First-principles data

PBE0@PBE gives Ga2AlAs3 (I-4m2) a calculated lowest direct bandgap of 1.925 eV.
HSE06@PBE gives La₂YLuO₆ (Pm, No. 6) (-3.6% uniaxial deformation along [010]) a calculated lowest direct bandgap of 5.807 eV.
r²SCAN gives tetragonal perovskite barium titanium oxide (biaxially strained by +1% in the (100) plane, cell otherwise fixed) a calculated lowest direct bandgap of 2.716 eV. Experimentally, unstrained BaTiO3 (P4mm) has a smallest direct gap of 3.05 eV (298 K, optical absorption).
PBE0 predicts that Sc₂Ti₂O₇ (Fd-3m, No. 227) (with the lattice vectors of Yb₂Ti₂O₇) has a calculated lowest direct bandgap of 4.718 eV.
GGA-PBE gives Zn₂InAl₃O₈ (Cm, No. 8) a calculated lowest direct bandgap of 2.098 eV.
LDA gives rock-salt zinc monoxide a calculated lowest direct bandgap of 2.670 eV. As measured, ZnO (wurtzite, P63mc) has a band gap of 3.37 eV.
mBJ predicts that ordered Mg₀.₅Zn₀.₅O (P3m1, No. 156) (biaxially strained by +3% in the (0001) plane, cell otherwise fixed) has a calculated lowest direct bandgap of 3.340 eV. When Mg0.5Zn0.5O (alloy, P63mc) is measured, the band gap is 4.5 eV (film).
PBE0 predicts that SeS2 (C2) (+2% biaxial strain in the (010) plane) has a calculated lowest direct bandgap of 2.760 eV.
HSE06@PBE gives wurtzite cadmium(II) telluride (P6₃mc, No. 186) ((0001) biaxial strain, ε = +2%) a calculated lowest direct bandgap of 1.173 eV. In the lab, CdTe (P63mc) shows a band gap of 1.47 eV (film, UV-Vis absorption).
HSE06@PBE predicts that ordered In₀.₅Al₀.₅N (R3m, No. 160) (at 1 GPa) has a calculated lowest direct bandgap of 1.923 eV. In the lab, In0.5Al0.5N (alloy, wurtzite, P63mc) shows an optical gap of 2.56 eV (film, sputtered on sapphire, degenerate n-type 10^20-10^21 cm-3, Burstein-Moss shifted).
HSE06@PBE gives BeBrCl (Pbam, No. 55) a calculated lowest direct bandgap of 7.152 eV.
HSE gives ScGa₂N₃ (P3m1, No. 156) a calculated lowest direct bandgap of 3.289 eV.
GGA-PBEsol gives ordered Mg₀.₂₅Zn₀.₇₅O (Amm2, No. 38) (-2% uniaxial deformation along [100]) a calculated lowest direct bandgap of 1.162 eV. In experiments on Mg0.25Zn0.75O (alloy, P63mc), the band gap is 3.83 eV (film, optical absorption).
r2SCAN+D3(BJ) predicts that ordered InSe₀.₇₅S₀.₂₅ (Pm, No. 6) has a calculated lowest direct bandgap of 0.784 eV.
HSE06+D3(BJ) predicts that a sheet of Sn3GeSSe7 (+2% biaxial strain in its plane) has a calculated lowest direct bandgap of 1.329 eV.
GGA-PBE gives lithium indium ditelluride (LiInTe₂) (I-42d, No. 122) (with the lattice vectors of LiGaTe₂) a calculated lowest direct bandgap of 1.578 eV. When unstrained LiInTe2 (chalcopyrite, I-42d) is measured, the band gap is 1.46 eV.
r²SCAN gives ordered Sn₀.₇₅Ge₀.₂₅O (Cm, No. 8) a calculated lowest direct bandgap of 2.006 eV.
GGA-PBE gives InGa₂N₃ (I-4m2, No. 119) (-2% uniaxial deformation along [001]) a calculated lowest direct bandgap of 0.579 eV.
HSEsol gives BiSbTe₃ (R3m, No. 160) (at 3 GPa) a calculated lowest direct bandgap of 0.201 eV.
HSE06@PBE gives RbCdI₃ (P6₃mc, No. 186) a calculated lowest direct bandgap of 2.796 eV.
r2SCAN+rVV10 predicts that Mg₂Pd₃O₈ (P6₃mc, No. 186) (sheared by +2.25% between the [1-100] and [0001] axes) has a calculated lowest direct bandgap of 1.156 eV.
revTPSS predicts that Sc₂InAlO₆ (R3, No. 146) has a calculated lowest direct bandgap of 3.954 eV.
LDA (VWN) gives W₃MoSe₆Te₂ (Pmm2, No. 25) a calculated lowest direct bandgap of 0.826 eV.
GGA-PBE gives KMgSb (P4/nmm, No. 129) a calculated lowest direct bandgap of 1.285 eV.